Computed values

According to PBE+D3(BJ), a neutral selenium-on-sulfur antisite (SeS) (site 4 of 4) in ordered MoSSe0.75Te0.25 in #156 (36-atom host supercell, chemical potentials taken from the elemental phases) has a formation energy of 0.4 eV.
At the PBE+D3(BJ) level, HfSnSe2Te2 in Pm shows an a-axis length of 6.455 angstrom, a b lattice parameter of 3.810 angstrom, a c of 6.949 angstrom, a D_calc of 6.902 g/cc, a mean nearest-neighbour distance of 2.744 angstrom and a ∠(a, c) of the conventional cell of 90.51 °.
According to HSE06 hybrid DFT, a neutral vacancy (VC) (site 1 of 2) in 2H graphite (carbon) (biaxially strained by +3% in the (0001) plane, cell of 48 atoms) (remark: doubtful: the moment doesn't fit the electron count, so bands are partly filled on this k-mesh) has a computed HOMO-LUMO gap of 0.000 eV, a total spin magnetic moment of the cell of 3 μ_B and a max. atomic spin moment ms of 0.324 μ_B.
At the PET-OMAD-S (machine-learned potential) level, a neutral Ge vacancy (site 3 of 4) in Ge7Si3 in Cm (30-atom cell, Ge-rich) shows a formation energy of 2.5 eV.
At the DFT (PBEsol) level, TiNbGe2Si2 (100) in #5 (8.5 Å thick film) shows a work function of 4.3 eV.
According to r2SCAN meta-GGA, a neutral magnesium-on-zinc antisite (MgZn) in ordered Mg0.25Zn0.75O in #221 (32 atoms per supercell) has an average outward displacement of the defect's nearest neighbors of -0.025 angstrom and a maximum host-atom displacement of 0.026 angstrom.
Experimentally, bulk KO3Cl (P21/m) has a band gap of 8.0 eV (reflection and photoemission yield spectra). According to PBE0@PBE, monoclinic KO3Cl (010) (8.4 Å thick film) has a computed band gap of 7.5 eV.
When bulk H2NiO2 (P-3m1) is measured, the band gap is 3.5 eV (powder, UV-Vis diffuse reflectance edge). According to rev-vdW-DF2, a sheet of H2NiO2 in P-3m1 (1 layer) has a computed band gap of 0.7 eV.
At the DFT (PBEsol) level, a neutral tantalum vacancy defect (VTa) (site 2 of 3) in ordered Ta1.5Nb0.5O5 in #38 (28 atoms per supercell) shows an average outward displacement of the defect's nearest neighbors of -0.145 angstrom and a maximum host-atom displacement of 0.866 angstrom.
At the DFT (PBE) level, Na3SbSeS3 in #160 shows an ε∞ (isotropic average) of 4.978 and a static refractive index n(0) averaged over directions of 2.231.
According to PBE+D3(BJ), ordered Ta0.75Nb0.25S2 in #8 (remark: doubtful) has an average DOS within approximately ±0.4 eV of the Fermi level of 0.626 states/eV per atom.
Experimentally, TiO2 (rutile, P42/mnm) has a mean surface energy of 2.2 J/m² (calorimetry). At the PET-OMat-S (machine-learned potential) level, a (100)-oriented surface of titania(B) in #12 (17.6 Å thick film) shows a surface energy of 0.7 J/m2.
When bulk Ag (Fm-3m) is measured, the band gap is 0 eV (a metal, no gap). At the DFT-LDA level, the (11-20) surface of hcp Ag in P63/mmc (4.4 Å film) shows a computed band gap of 0.0 eV.
According to optB88-vdW, the (001) surface of zabuyelite (Li2CO3) in C2/c (5.6 Å film) has a conduction band minimum below the vacuum level of 1.3 eV.
At the WC level, the (110) surface of L10 NiPt in P4/mmm (9.5 Å film) (remark: doubtful: it includes the strain energy of another functional's geometry) shows a surface energy of 2.4 J/m2.
According to DFT (PBE), substitutional aluminum on the silicon site (AlSi) (site 2 of 2) in 4H-silicon carbide in #186 (substitution level 1/16) has an a-axis length of 3.107 angstrom, a c of 10.21 angstrom, a mean dopant–neighbour distance over the 4 closest atoms of 1.988 angstrom and a lattice volume change on a per-atom basis of 1.024 %.
At the r2SCAN+rVV10 level, a two-dimensional (2D) nanosheet of WSeTe in #186 (layer count 2) shows a computed band gap of 0.9 eV.
According to RPBE, La2Sb in #139 has an average DOS within approximately ±0.4 eV of the Fermi level of 1.130 states/eV per atom.
At the RPBE level, PbZnS2 (010) in #8 (5.7 Å thick film) (remark: doubtful: the cells may differ in a second way, such as a distortion that only some of them made, so their differences needn't come from the stated change) shows an ionization energy of 5.0 eV.
At the DFT-LDA level, F substituting for O (4-fold site) in H2FeSO5 in C2/c (1 in 20) shows a ΔE_sub of 1.2 eV.
According to DFT-LDA, InAlPSb in R3m has a V/N of 26 Å^3/atom.
At the PET-OMat-S+D3(BJ) (machine-learned potential) level, In2Ga2SSe3 in Cm shows a V/N of 26 Å^3/atom.
According to DFT (PBEsol), a neutral Pt interstitial in PtNiSi2 in Pmc21 (32-atom cell) has a maximum host-atom displacement of 2.451 angstrom.
At the PBEsol+D3 level, rutile magnesium fluoride (100) (9.4 Å thick film) shows a surface energy of 1.0 J/m2.
According to r2SCAN meta-GGA, Ru3RhCo2Al6 (100) in #10 (12.4 Å thick film) has an average DOS within approximately ±0.2 eV of the Fermi level of 0.604 states/eV per atom.
According to HSE06@PBE, AlBN2 (11-20) in #156 (7.1 Å thick film) has a computed direct gap Eg,dir of 3.632 eV.
At the DFT (PBEsol) level, substitutional iron on the cobalt site (FeCo) in CoTe (cobalt(II) telluride) in #194 (6.25% Fe substitution) (remark: doubtful) shows an a-axis length of 3.847 angstrom, a c of 5.209 angstrom, a mean dopant–neighbour distance over the 8 closest atoms of 2.580 angstrom and a lattice volume change on a per-atom basis of -0.095 %.
According to DFT (PBE), MnFeNi2 in #119 has a ΔHf of 0.0 eV/atom.
At the DFT-LDA level, TiVO4 in #65 shows an a-axis length of 6.375 angstrom, a b lattice parameter of 6.437 angstrom, a c of 2.849 angstrom, a D_calc of 4.625 g/cc, a mean nearest-neighbour distance of 1.902 angstrom and a closest atom–atom distance of 1.894 angstrom.
According to DFT (PBE), YTiSi (100) in #129 (6.1 Å thick film) has a mean nearest-neighbour distance of 2.716 angstrom, a separation of the film's two opposite outermost atomic planes of 3.916 angstrom and a closest atom–atom distance of 2.590 angstrom.
According to mBJ, Bi substituting for Ti in cubic SrTiO3 in Pm-3m (1 in 8) (remark: doubtful) has a total spin magnetic moment of the cell of 0.407 μ_B and a max. atomic spin moment ms of 0.096 μ_B.
According to vdW-DF2, a (001)-oriented surface of SeS (selenium monosulfide) in #123 (8.2 Å thick film) has an average DOS within approximately ±0.2 eV of the Fermi level of 0.556 states/eV per atom.